Calculated properties

Q: What does HSE06@PBE give for ZnSnO2 (#99) (at p = 4 GPa)?
A: The calculated E_g^dir is 1.994 eV.

Task: estimate the HSE06@PBE result for HfZr3O8 (#65) (at p = 4 GPa).
Answer: calculated E_g^dir 5.490 eV

Q: What does MS2 give for ScAl3C3 (P63/mmc) (+2.25% biaxial strain in the (0001) plane) (remark: doubtful: the gap is so narrow that the bands may be crossed or inverted)?
A: The calculated E_g^dir is 1.718 eV.

Task: estimate the DFT (PBE) result for InGaAlN3 (#8) ((010) plane strained biaxially by +2.4%, remaining dimensions unchanged).
Answer: calculated E_g^dir 0.833 eV

Task: estimate the GW (G₀W₀@PBE) result for PbZnNCl (#156) (+3% (0001) biaxial strain).
Answer: calculated E_g^dir 2.529 eV

Q: What does DFT (PBE) give for TiGeO4 (Pmmm)?
A: The calculated E_g^dir is 1.298 eV.

Task: estimate the HSE06@PBE result for BiSbSeTe2 (#1).
Answer: calculated E_g^dir 0.463 eV

Task: estimate the HSE06@PBE result for InGaS2 (#160).
Answer: calculated E_g^dir 1.639 eV

Q: What does DFT (PBEsol) give for inverse perovskite LiBaH3?
A: The calculated E_g^dir is 2.368 eV.

Task: estimate the DFT (LDA) result for InGa3Se3S (#156) (uniaxial [0001] strain of +1%).
Answer: calculated E_g^dir 0.845 eV

Q: What does PBE+D3 give for BaSnO2 (#99) ((001) plane strained biaxially by -2.25%, remaining dimensions unchanged)?
A: The calculated E_g^dir is 1.324 eV.

Q: What does LDA (VWN) give for Bi2Te3 (R-3m)?
A: The calculated E_g^dir is 0.189 eV.
Measurements on it find a smallest direct gap of 0.18 eV.

Task: estimate the GW (G₀W₀@PBE) result for CsPbBr3 (#38).
Answer: calculated E_g^dir 2.855 eV

Task: estimate the B3LYP result for thortveitite (Sc2Si2O7).
Answer: calculated E_g^dir 6.645 eV

Task: estimate the PBE0 result for Bi3SbTe6 (#160).
Answer: calculated E_g^dir 0.837 eV

Q: What does PBE0 give for cubic double perovskite Cs2AgInBr6 (at p = 6 GPa)?
A: The calculated E_g^dir is 1.799 eV.
In experiments on Cs2AgInBr6 (Fm-3m) at ambient pressure, the optical gap is 2.36 eV (powder, diffuse reflectance).

Task: estimate the revPBE+D3(BJ) result for Sb2SSeTe (#160) ((0001) plane strained biaxially by +1.5%, remaining dimensions unchanged).
Answer: calculated E_g^dir 0.598 eV

Task: estimate the WC result for NbFeSb (#216).
Answer: calculated E_g^dir 1.219 eV

Task: estimate the PBE0@PBE result for MoSTe (#160).
Answer: calculated E_g^dir 2.693 eV

Q: What does HSE06@PBE give for InAlPAs (#156) ((0001) plane strained biaxially by -2.4%, remaining dimensions unchanged)?
A: The calculated E_g^dir is 1.411 eV.

Task: estimate the GW (G₀W₀@PBE) result for orthorhombic SiS2.
Answer: calculated E_g^dir 4.872 eV

Task: estimate the GW (G₀W₀@PBE) result for zinc-blende GaAs (F-43m).
Answer: calculated E_g^dir 0.580 eV
When GaAs (F-43m) is measured, the band gap is 1.43 eV (zincblende).

Task: estimate the HSE06@PBE result for Ga4Se3S (#156) (-1.5% (0001) biaxial strain).
Answer: calculated E_g^dir 2.071 eV

Task: estimate the r²SCAN+D3(BJ) result for Cd5ZnO6 (#164) (+4.5% (0001) biaxial strain) (remark: doubtful: the gap is so narrow that the bands may be crossed or inverted).
Answer: calculated E_g^dir 0.142 eV

Task: estimate the DFT (PBE) result for PbClI (#216).
Answer: calculated E_g^dir 2.626 eV

Task: estimate the DFT (r2SCAN) result for Zn5S4Se (#44).
Answer: calculated E_g^dir 2.389 eV

Q: What does B3PW91 give for InGa3As4 (#38) (+3% (001) biaxial strain)?
A: The calculated E_g^dir is 0.668 eV.
In experiments on In0.25Ga0.75As (alloy, F-43m), the band gap is 1.18 eV (film, strained on GaAs, optical measurement).

Task: estimate the PBE+D4 result for MgCdZn2O4 (Amm2) (-0.75% uniaxial strain along [010]).
Answer: calculated E_g^dir 0.729 eV

Task: estimate the PBE0@PBE result for Na2TaNbO6 (#146).
Answer: calculated E_g^dir 7.045 eV

Q: What does DFT (PBE) give for HfO2 (P42/nmc) (at 12 GPa)?
A: The calculated E_g^dir is 4.793 eV.
When HfO2 (phase not stated) at ambient pressure is measured, the smallest direct gap is 5.9 eV.

Task: estimate the DFT (PBE) result for Sc3AlO6 (#8).
Answer: calculated E_g^dir 3.765 eV

Q: What does TPSS give for La2O2Se (#164) (uniaxial [0001] strain of -1%)?
A: The calculated E_g^dir is 2.783 eV.